Q: What does BEEF-vdW give for HfZr<sub>3</sub>Ir<sub>4</sub>As<sub>4</sub> [P-43m]?
A: The shear modulus (Hill average) is 56.95 GPa, the Young's modulus (Hill average) is 151.7 GPa, the highest zone-centre vibration of the computed cell is 235.2 cm⁻¹, the energy of mixing from ZrIrAs and HfIrAs in the F-43m structure is -0.222 meV/atom, the Poisson's ratio (Hill average) is 0.332 and the longitudinal speed of sound in a polycrystal is 4.583 km/s.

Task: estimate the MACE-MPA-0 (machine-learned potential) result for Cu<sub>2</sub>SnSSe<sub>2</sub> [Cmc2<sub>1</sub>].
Answer: shear modulus (Hill average) 18.74 GPa, Young's modulus (Hill average) 50.32 GPa, Poisson's ratio (Hill average) 0.343, longitudinal speed of sound in a polycrystal 3.845 km/s, transverse speed of sound in a polycrystal 1.881 km/s and elastic Debye temperature 221.9 K

Task: estimate the MACE-MPA-0 (machine-learned potential) result for Sr<sub>2</sub>TlInBr<sub>5</sub>Cl [P1].
Answer: shear modulus (Hill average) 5.45 GPa, Young's modulus (Hill average) 14.69 GPa, highest zone-centre vibration of the computed cell 185.6 cm⁻¹, energy of mixing from Sr2TlInBr6 and Sr2TlInCl6 in the R3 structure 0.483 meV/atom, Poisson's ratio (Hill average) 0.347 and longitudinal speed of sound in a polycrystal 2.442 km/s

Q: What does PET-OMat-S (machine-learned potential) give for MnCo4Pd [P2/m]?
A: The shear modulus (Hill average) is 65.65 GPa, the Young's modulus (Hill average) is 182.1 GPa, the Poisson's ratio (Hill average) is 0.387, the longitudinal speed of sound in a polycrystal is 6.306 km/s, the transverse speed of sound in a polycrystal is 2.706 km/s and the elastic Debye temperature is 394.9 K.

Task: estimate the PBEsol result for GeSnTeSe [Cm].
Answer: shear modulus (Hill average) 19.74 GPa, Young's modulus (Hill average) 49.36 GPa, highest zone-centre vibration of the computed cell 203.0 cm⁻¹, Poisson's ratio (Hill average) 0.250, longitudinal speed of sound in a polycrystal 3.076 km/s and transverse speed of sound in a polycrystal 1.776 km/s

Q: What does PET-MAD-S 1.6+D3(BJ) (machine-learned potential) give for Hg3CdSeTe3 [Pmm2]?
A: The shear modulus (Hill average) is 11.63 GPa, the Young's modulus (Hill average) is 31.97 GPa, the Poisson's ratio (Hill average) is 0.375, the longitudinal speed of sound in a polycrystal is 2.816 km/s, the transverse speed of sound in a polycrystal is 1.260 km/s and the elastic Debye temperature is 131.5 K.

Task: estimate the HISS result for Tl<sub>2</sub>HfZrS<sub>4</sub>Cl<sub>2</sub> [Pm].
Answer: shear modulus (Hill average) 12.22 GPa, Young's modulus (Hill average) 32.34 GPa, highest zone-centre vibration of the computed cell 343.5 cm⁻¹, energy of mixing from TlHfS2Cl and TlZrS2Cl in the P21/m structure 0.152 meV/atom, Poisson's ratio (Hill average) 0.323 and longitudinal speed of sound in a polycrystal 2.940 km/s

Q: What does PET-OMat-S (machine-learned potential) give for Ti2NbV2Fe [C2/m]?
A: The shear modulus (Hill average) is 53.91 GPa, the Young's modulus (Hill average) is 145.3 GPa, the highest zone-centre vibration of the computed cell is 376.6 cm⁻¹, the energy of mixing from Ti2V3Fe and Ti2Nb3Fe in the R-3m structure is 22.31 meV/atom, the Poisson's ratio (Hill average) is 0.347 and the longitudinal speed of sound in a polycrystal is 6.058 km/s.

Task: estimate the PBEsol result for HfSiO4 [I41/amd].
Answer: shear modulus (Hill average) 111.0 GPa, Young's modulus (Hill average) 287.8 GPa, elastic constant C11 441.3 GPa, elastic constant C12 73.41 GPa, elastic constant C13 152.9 GPa and elastic constant C33 491.8 GPa
In the lab, HfSiO4 (I41/amd) shows a Young's modulus of 297 GPa (powder, nanoindentation).

Q: What does SevenNet-l3i5 (machine-learned potential) give for GaSnSb [P-3m1]?
A: The shear modulus (Hill average) is 10.08 GPa, the Young's modulus (Hill average) is 27.23 GPa, the elastic constant C11 is 48.46 GPa, the elastic constant C12 is 21.27 GPa, the elastic constant C13 is 22.89 GPa and the elastic constant C33 is 43.00 GPa.

Q: What does MACE-MPA-0 (machine-learned potential) give for Ga<sub>2</sub>Sb<sub>2</sub>TeS<sub>3</sub>Se<sub>2</sub> [P1]?
A: The shear modulus (Hill average) is 8.14 GPa, the Young's modulus (Hill average) is 20.15 GPa, the Poisson's ratio (Hill average) is 0.237, the longitudinal speed of sound in a polycrystal is 2.417 km/s, the transverse speed of sound in a polycrystal is 1.419 km/s and the elastic Debye temperature is 148.4 K.

Task: estimate the Stillinger-Weber (force field) result for Cd<sub>4</sub>ZnSe<sub>2</sub>Te<sub>3</sub> [R3m].
Answer: shear modulus (Hill average) 24.20 GPa, Young's modulus (Hill average) 62.40 GPa, elastic constant C11 83.08 GPa, elastic constant C12 33.04 GPa, elastic constant C13 30.75 GPa and elastic constant C33 88.62 GPa

Q: What does EAM (force field) give for Ni<sub>2</sub>PtCo [P4/mmm]?
A: The shear modulus (Hill average) is 63.50 GPa, the Young's modulus (Hill average) is 172.6 GPa, the elastic constant C11 is 251.5 GPa, the elastic constant C12 is 183.3 GPa, the elastic constant C13 is 180.4 GPa and the elastic constant C33 is 244.2 GPa.

Task: estimate the HSE06 result for MgCdCu4O6 [Pmm2].
Answer: shear modulus (Hill average) 47.80 GPa, Young's modulus (Hill average) 122.6 GPa, highest zone-centre vibration of the computed cell 574.5 cm⁻¹, energy of mixing from MgCu2O3 and CdCu2O3 in the Pmmn structure 8.708 meV/atom, Poisson's ratio (Hill average) 0.282 and longitudinal speed of sound in a polycrystal 5.050 km/s

Task: estimate the rev-vdW-DF2 result for BSeF [R3m].
Answer: shear modulus (Hill average) 24.90 GPa, Young's modulus (Hill average) 60.17 GPa, elastic constant C11 158.3 GPa, elastic constant C12 23.33 GPa and elastic constant C13 4.13 GPa

Task: estimate the PET-OMAD-S (machine-learned potential) result for BaSr3Cl4Br4 [I4mm].
Answer: shear modulus (Hill average) 11.90 GPa, Young's modulus (Hill average) 31.83 GPa, highest zone-centre vibration of the computed cell 178.6 cm⁻¹, energy of mixing from SrClBr and BaClBr in the P4/nmm structure 4.385 meV/atom, Poisson's ratio (Hill average) 0.338 and longitudinal speed of sound in a polycrystal 3.551 km/s

Q: What does PBEsol give for Sr<sub>2</sub>STe [R-3m]?
A: The shear modulus (Hill average) is 27.12 GPa, the Young's modulus (Hill average) is 67.24 GPa, the elastic constant C11 is 76.13 GPa, the elastic constant C12 is 22.85 GPa and the elastic constant C13 is 29.90 GPa.

Task: estimate the PBEsol result for AlBiO<sub>4</sub> [Cmmm].
Answer: shear modulus (Hill average) 90.63 GPa, Young's modulus (Hill average) 233.2 GPa, Poisson's ratio (Hill average) 0.286, longitudinal speed of sound in a polycrystal 6.410 km/s, transverse speed of sound in a polycrystal 3.507 km/s and elastic Debye temperature 519.4 K

Q: What does PBEsol give for CsLiSnBr<sub>5</sub>Cl [P1]?
A: The shear modulus (Hill average) is 4.79 GPa, the Young's modulus (Hill average) is 12.65 GPa, the highest zone-centre vibration of the computed cell is 281.6 cm⁻¹, the energy of mixing from CsLiSnCl6 and CsLiSnBr6 in the P312 structure is -0.403 meV/atom, the Poisson's ratio (Hill average) is 0.321 and the longitudinal speed of sound in a polycrystal is 2.256 km/s.

Q: What does MACE-MPA-0+D3(BJ) (machine-learned potential) give for Na<sub>7</sub>TaO<sub>6</sub> [R3]?
A: The shear modulus (Hill average) is 25.00 GPa, the Young's modulus (Hill average) is 67.04 GPa, the elastic constant C11 is 103.4 GPa, the elastic constant C12 is 70.24 GPa, the elastic constant C13 is 46.92 GPa and the elastic constant C33 is 99.66 GPa.

Task: estimate the SevenNet-l3i5 (machine-learned potential) result for RhPt<sub>2</sub>Al<sub>2</sub> [P-3m1].
Answer: shear modulus (Hill average) 44.66 GPa, Young's modulus (Hill average) 124.2 GPa, elastic constant C11 265.5 GPa, elastic constant C12 168.7 GPa, elastic constant C13 136.4 GPa and elastic constant C33 286.0 GPa

Task: estimate the SevenNet-0 (machine-learned potential) result for CsCaCO<sub>3</sub>F [P-6m2].
Answer: shear modulus (Hill average) 17.55 GPa, Young's modulus (Hill average) 46.77 GPa, elastic constant C11 68.35 GPa, elastic constant C12 32.84 GPa, elastic constant C13 35.80 GPa and elastic constant C33 75.05 GPa

Q: What does SevenNet-l3i5 (machine-learned potential) give for CdZn<sub>3</sub>O<sub>4</sub> [R3m]?
A: The shear modulus (Hill average) is 30.81 GPa, the Young's modulus (Hill average) is 85.23 GPa, the elastic constant C11 is 170.4 GPa, the elastic constant C12 is 93.57 GPa, the elastic constant C13 is 89.25 GPa and the elastic constant C33 is 217.3 GPa.

Q: What does PET-MAD-S 1.6 (machine-learned potential) give for CuAg<sub>2</sub>Al [I4/mmm]?
A: The shear modulus (Hill average) is 34.57 GPa, the Young's modulus (Hill average) is 93.25 GPa, the elastic constant C11 is 124.9 GPa, the elastic constant C12 is 98.91 GPa, the elastic constant C13 is 90.69 GPa and the elastic constant C33 is 117.1 GPa.

Task: estimate the SevenNet-l3i5 (machine-learned potential) result for BaRuF6 [R-3m].
Answer: shear modulus (Hill average) 19.09 GPa, Young's modulus (Hill average) 50.99 GPa, elastic constant C11 75.07 GPa, elastic constant C12 38.06 GPa, elastic constant C13 33.51 GPa and elastic constant C33 109.1 GPa

Q: What does SevenNet-0+D3(BJ) (machine-learned potential) give for Ba2CaB2Se4O2 [P-1]?
A: The shear modulus (Hill average) is 16.09 GPa, the Young's modulus (Hill average) is 41.51 GPa, the Poisson's ratio (Hill average) is 0.289, the longitudinal speed of sound in a polycrystal is 3.453 km/s, the transverse speed of sound in a polycrystal is 1.879 km/s and the elastic Debye temperature is 220.5 K.

Task: estimate the SevenNet-l3i5+D3(BJ) (machine-learned potential) result for GeGaSbSe [P3m1].
Answer: shear modulus (Hill average) 12.18 GPa, Young's modulus (Hill average) 31.61 GPa, elastic constant C11 62.66 GPa, elastic constant C12 30.63 GPa, elastic constant C13 17.87 GPa and elastic constant C33 21.40 GPa

Q: What does MACE-MPA-0 (machine-learned potential) give for PtPb2 [Fm-3m]?
A: The shear modulus (Hill average) is 19.59 GPa, the Young's modulus (Hill average) is 52.82 GPa, the elastic constant C11 is 106.3 GPa, the elastic constant C12 is 33.82 GPa, the elastic constant C44 is 12.65 GPa and the Poisson's ratio (Hill average) is 0.348.

Q: What does PBEsol give for K<sub>4</sub>Li<sub>4</sub>SeS<sub>3</sub> [I4mm]?
A: The shear modulus (Hill average) is 18.29 GPa, the Young's modulus (Hill average) is 45.36 GPa, the highest zone-centre vibration of the computed cell is 407.7 cm⁻¹, the energy of mixing from KLiSe and KLiS in the P4/nmm structure is 3.767 meV/atom, the Poisson's ratio (Hill average) is 0.240 and the longitudinal speed of sound in a polycrystal is 4.834 km/s.

Q: What does LDA give for LiZnAs [F-43m] (on the lattice of LiZnP)?
A: The shear modulus (Hill average) is 56.62 GPa, the Young's modulus (Hill average) is 143.6 GPa, the elastic constant C11 is 160.9 GPa, the elastic constant C12 is 74.25 GPa and the elastic constant C44 is 67.72 GPa.

Task: estimate the MACE-MPA-0 (machine-learned potential) result for VMnIn [I4mm].
Answer: shear modulus (Hill average) 52.41 GPa, Young's modulus (Hill average) 135.0 GPa, elastic constant C11 173.1 GPa, elastic constant C12 76.75 GPa, elastic constant C13 84.47 GPa and elastic constant C33 127.5 GPa

Task: estimate the PBEsol result for CuHg2InTe4 [Cm].
Answer: shear modulus (Hill average) 16.13 GPa, Young's modulus (Hill average) 43.14 GPa, Poisson's ratio (Hill average) 0.337, longitudinal speed of sound in a polycrystal 3.041 km/s, transverse speed of sound in a polycrystal 1.508 km/s and elastic Debye temperature 158.9 K